InGaN2 (space group P3m1), at 3 GPa by GLLB-SC => calculated minimum direct band gap 1.148 eV; vs expt.: In0.5Ga0.5N (alloy, wurtzite, P63mc): band gap = 1.75 eV (film, 295 K, optical absorption)
HfSSe, freestanding sheet by HSE06 (remark: doubtful) => E_vac − E_CBM 4.79 eV